DFT results

Q: What does vdW-DF3-opt2 give for CsYTe3O8 (No. 148)?
A: The lattice constant a is 7.323 Å and the c is 28.945 Å.
In experiments on CsYTe3O8 (R-3), a = 7.377, c = 28.933 Å (298 K, diffraction).

Task: estimate the PBEsol result for LaOs2 (P63/mmc).
Answer: lattice constant a 5.317 Å and c 9.154 Å
Experimentally, it has a = 5.419, c = 9.083 Å (MgZn2 type (C14)).